DFT results

Cd₂TiGeO₆ (space group R3, no. 146) / DFT (PBE) / lowest optical phonon at the zone centre (negative if imaginary) 103.1 cm⁻¹
HfW₂MoN₄ (space group P6̄m2, no. 187), uniaxial [0001] strain of +1.5% / MS2 / density of states within about 0.2 eV of the Fermi level 0.366 states/eV per atom
WMo2 (space group Fmmm), -2% uniaxial strain along [010] / DFT (PBE) / volume 15.8 Å³ per atom
ScPb₂SbO₆ (space group Imm2, no. 44), (100) biaxial strain, ε = -0.8% / PET-MAD-S 1.6 (machine-learned potential) / volume 13.4 Å³ per atom
Hf₂Mo₃C₅ (space group R3̄m, no. 166), +3% equibiaxial strain in (0001), other strain components zero / PET-MAD-S 1.6 (machine-learned potential) / energy relative to the unstrained cell 39.39 meV/atom / mean in-plane stress, positive in tension 18.00 GPa
AgBaLaTeO6 (space group F-43m) / SevenNet-l3i5 (machine-learned potential) / energy of formation -1.80 eV per atom
TaTiC₂ (space group R3̄m, no. 166) / DFT (PBEsol) / density of states within about 0.2 eV of the Fermi level 0.302 states/eV per atom / mean Fermi velocity 6.627 10⁵ m/s
Y2Se2HI (space group Pmm2) / PBE+D3(BJ) (remark: doubtful: the gap is so narrow that the bands may be inverted) / mean electron mass 0.35 electron masses
InAl3 (space group P-6m2), on the lattice of CdAl3 / PET-MAD-S 1.6 (machine-learned potential) (remark: without LO-TO splitting) / top optical phonon 331 cm⁻¹
CdZnO₂ (space group P3m1, no. 156) / DFT (PBE) / energy relative to the Pmc21 structure 36.63 meV/atom
SiGe (space group Pmma, no. 51), -3% equibiaxial strain in (010), other strain components zero / AM05 (remark: without LO-TO splitting) / top optical phonon 519 cm⁻¹ [lab value: Si0.5Ge0.5 (diamond-type random alloy, Fd-3m): highest zone-centre phonon 490 cm⁻¹ (film, 300 K, Raman scattering)]
CuAu-ordered AlGaN₂, +2% equibiaxial strain in (001), other strain components zero / r2SCAN+D3(BJ) / energy relative to the unstrained cell 11.98 meV/atom / mean in-plane stress, positive in tension 8.539 GPa
TiNb₄Ru₅ (space group P4/mmm, no. 123) / vdW-DF2 / density of states within about 0.2 eV of the Fermi level 1.188 states/eV per atom
rock-salt LiCl (space group Fm-3m), +1.5% biaxial strain in the (110) plane / DFT (r2SCAN) / static permittivity 13.9 [lab value: unstrained LiCl (Fm-3m): static permittivity 11.95]
LaScO₃ (space group P3m1, no. 156) / HSE03 / theoretical band gap 4.85 eV [lab value: LaScO3 (Pnma): band gap 6.0 eV (onset of optical conductivity)]
PdNi₃GeSi₃ (space group Pm, no. 6), (100) biaxial strain, ε = +2% / DFT (r2SCAN) / density of states within about 0.2 eV of the Fermi level 0.293 states/eV per atom / energy relative to the unstrained cell 8.471 meV/atom / mean in-plane stress, positive in tension 4.933 GPa
Pb2BiTaO6 (space group Pmm2) / DFT (PBE) / hole mass (harmonic mean over directions) 1.305 m_e
simple cubic Bi (space group Pm3̄m, no. 221), under 3 GPa / DFT (PBE) / theoretical band gap 0.00 eV [lab value: Bi (phase not stated): band gap 0.8 eV (monolayer, planar honeycomb bonded to SiC(0001), topologically nontrivial gap)]
MoTiTe₄ (space group P4/mmm, no. 123) / DFT (PBEsol) / volume 24.9 Å³ per atom
Ga2InN3 (space group P-3m1), -2% uniaxial strain along [11-20] / DFT (PBE) / theoretical smallest direct gap 1.099 eV
LaYAl₂O₆ (space group I4̄2m, no. 121), (001) biaxial strain, ε = +0.8% / DFT (PBEsol) / volume 10.5 Å³ per atom
In₄AlN₅ (space group R3m, no. 160) / SevenNet-l3i5 (machine-learned potential) (remark: without LO-TO splitting) / top optical phonon 721 cm⁻¹
1T-HfS₂ (space group P3̄m1, no. 164), uniaxial [11̄00] strain of +1% / PBE+D3(BJ) / lattice constant a 3.624 Å / lattice constant c 5.746 Å / density 6.202 g/cm³ / mean distance to the nearest neighbour 2.536 Å / shortest distance from Hf to its first shell of neighbours 2.536 Å / longest distance from Hf to its first shell of neighbours 2.544 Å [lab value: unstrained HfS2 (CdI2 type, P-3m1): a = 3.635 Å; unstrained HfS2 (P-3m1): density 6.03 g/cm³]
InGaAl₂O₆ (space group R3, no. 146) / PET-OMat-S (machine-learned potential) / volume 10.1 Å³ per atom